Computed values

HfTa2C3 (space group P-3m1), -1.5% [1-100] uniaxial strain, lateral dimensions fixed
functional: DFT (PBEsol)
calculated bandgap: 0.0 eV

Cd2STe (space group P-4m2)
functional: Stillinger-Weber (force field)
remark: without LO-TO splitting
top zone-centre optical mode: 362 cm^-1

VSn2S6 (space group P-3m1), uniaxial strain ε = -1.5% along [0001]
functional: r²SCAN+rVV10
net magnetic moment μ: 0.1 μ_B/atom

MgCdCo4O8 (space group F-43m), under biaxial strain of +1.5% in the (110) plane
functional: CHGNet 0.3.0 (machine-learned potential)
E_strain: 1.587 meV/atom
⟨σ_∥⟩ (tension positive): 1.557 GPa

NbTi3Si2Ge2 (space group Pmmm), uniaxial strain ε = -1% along [001]
functional: r2SCAN meta-GGA
average volume per atom: 16 Å3/atom

NbMoS3Se, 2D sheet, +0.75% uniaxial strain along the shortest lattice vector
functional: GFN1-xTB (tight binding)
electronic density of states near the Fermi level (within about 0.2 eV): 0.826 states/eV per atom
E_strain: 0.439 meV/atom
σ_2D (uniaxial, tensile positive): 0.475 N/m

manganese ditelluride (space group Pa-3), constrained to the RuTe2 lattice
functional: DFT (PBE)
electronic density of states near the Fermi level (within about 0.4 eV): 0.868 states/eV per atom
spin polarisation near the Fermi level: -33.54 %
Voigt–Reuss–Hill shear modulus: 39.08 GPa
Hill Young's modulus E_H: 80.52 GPa
elastic stiffness c11: 97.31 GPa
elastic stiffness c12: -5.82 GPa

Sc2HfO5 (space group Cmc21)
functional: DFT (PBEsol)
lattice parameter a: 3.931 Å
b-axis lattice constant: 10.35 Å
c-axis lattice parameter: 10.41 Å
density: 5.464 g/cm^3
mean nearest-neighbour distance: 2.028 Å
distance from oxygen to the closest atom in its first coordination shell: 1.985 Å

A15 V3Ge (space group Pm-3n), constrained to the V3Si lattice
functional: DFT (PBE)
mean nearest-neighbour distance: 2.421 Å
average Ge-site bond length (12 nearest neighbors): 2.629 Å

CsAgF3 (space group I4/mcm), under biaxial strain of +2.4% in the (001) plane
functional: r2SCAN meta-GGA
strain along the (001) plane normal: -1.704 %

Ni6BAs2 (space group P-62m)
functional: DFT (PBEsol)
density: 8.818 g/cm^3
mean nearest-neighbour distance: 2.218 Å
lattice parameter a: 6.015 Å
c-axis lattice parameter: 3.082 Å
average As-site bond length (9 nearest neighbors): 2.400 Å

SnGe (space group P63/mmc)
functional: PBE+D3(BJ)
calculated bandgap: 0.0 eV

ScInAlN3 (space group P3m1)
functional: DFT-LDA
calculated bandgap: 1.6 eV

BiSbSe2Te (space group R3m), +1.5% biaxial strain in the (0001) plane
functional: PBE+D3(BJ)
strain along the (0001) plane normal: -1.696 %

Tl2TaNbO6 (space group P4/mmm), uniaxial strain ε = +2% along [110]
functional: DFT-LDA
remark: doubtful: it includes the strain energy of another functional's geometry
E_strain: 6.993 meV/atom

ZrPtSe4 (space group P2/m)
functional: r²SCAN+D3(BJ)
average Zr-site bond length (6 nearest neighbors): 2.683 Å

La2ScFeO6 (space group Pm)
functional: DFT (PBEsol)
density: 5.278 g/cm^3
mean nearest-neighbour distance: 2.038 Å
lattice parameter a: 5.869 Å
b-axis lattice constant: 3.998 Å
c-axis lattice parameter: 6.648 Å
angle between the a and c axes of the conventional cell: 106.8 °

Mo3Pt (space group Pm-3m)
functional: PET-OMat-S (machine-learned potential)
formation enthalpy: -0.1 eV per atom

smithsonite (zinc(II) carbonate), under biaxial strain of +0.5% in the (0001) plane
functional: MACE-MPA-0 (machine-learned potential)
average volume per atom: 10 Å3/atom
lab value: unstrained ZnCO3 (R-3c): volume = 9.39 Å³/atom (diffraction)

V2S3Te (space group P3m1)
functional: rev-vdW-DF2
formation enthalpy: -0.8 eV per atom

Mo2CoNi (space group Pmmm)
functional: PET-OMat-S (machine-learned potential)
frequency of the lowest Γ-point optical mode (negative values denote imaginary frequencies): 106.2 cm^-1

Hf3Zr2N5 (space group R-3m)
functional: PET-MAD-S 1.6 (machine-learned potential)
bulk elastic modulus: 219 GPa

WMoTe4, 2D sheet, biaxial strain ε_∥ = -1.2%
functional: HSE06@PBE
ionization potential: 4.8 eV

Cd6SSe2Te3 (space group P3m1)
functional: DFT (PBEsol)
average volume per atom: 30 Å3/atom